Computed values

With GGA-PBEsol, we obtain for Mg$_{2}$HgO$_{3}$ [P2/m, no. 10] a formation energy per atom of -1.81 eV per atom.
Calculations on BaCu$_{2}$BiSb [Pmmn, no. 59] with PET-OMat-S (machine-learned potential) yield a formation energy per atom of -0.41 eV per atom.
With BLYP+D3(BJ), we obtain for LiB3S5 [P1] a computed bandgap energy of 2.37 eV.
Calculations on NbAg4 [I4/m] with GGA-PBEsol yield a stiffness matrix element C33 of 174.3 GPa, a stiffness matrix element C44 of 56.02 GPa, an isotropic Poisson ratio (VRH) of 0.379, a longitudinal sound speed in the polycrystalline material of 4.302 km s⁻¹, a transverse elastic wave velocity in the polycrystal of 1.901 km s⁻¹ and a Θ$_{D}$ (elastic) of 249.8 K.
With r²SCAN, we obtain for Zn2NiO3 [P-3m1] a highest spin moment of any atom of 1.609 μ_B.
Calculations on Hf3Te2 [I4/mmm] (+2.25% uniaxial strain along [100], other dimensions held) with DFT-LDA yield a DOS near E$_{F}$ (about ±0.2 eV) of 0.499 states/eV per atom.
In experiments on PbPo (Fm-3m), the volume is 35.77 Å³/atom (diffraction). With HSE, we obtain for PbPo [F$\bar{4}$3m, no. 216] a mean atomic volume of 51.1 Å3/atom.
Calculations on Ni$_{3}$Cu [Pmm2, no. 25] with EAM (force field) yield a mean atomic volume of 11.2 Å3/atom.
With HSE, we obtain for Pd$_{4}$Zn$_{3}$Al [I4/mmm, no. 139] (remark: without LO-TO splitting) a maximum zone-center phonon frequency (no LO-TO splitting) of 271 1/cm.
With N12, we obtain for MnGa$_{2}$Se$_{4}$ [I$\bar{4}$, no. 82] a strong-absorption edge at α = 10 × 10⁴ cm⁻¹ of 2.212 eV, an optical reflectance for 589 nm light of 32.17 %, a refractive index at 589 nm of 3.597, a k (589 nm) of 0.285, a refractive index at 193 nm of 1.960 and a k (193 nm) of 1.889.
Calculations on Pb2ZrO2Se2 [I4/mmm] (+2% uniaxial strain along [110]) with r²SCAN yield an electron effective mass of 0.29 m₀.
With r²SCAN, we obtain for CuBiTe [C2/c, no. 15] a DOS near E$_{F}$ (about ±0.4 eV) of 0.243 states/eV per atom, a VRH shear modulus G of 16.05 GPa, an E$_{VRH}$ of 40.55 GPa, an isotropic Poisson ratio (VRH) of 0.263, a longitudinal sound speed in the polycrystalline material of 2.448 km s⁻¹ and a transverse elastic wave velocity in the polycrystal of 1.388 km s⁻¹.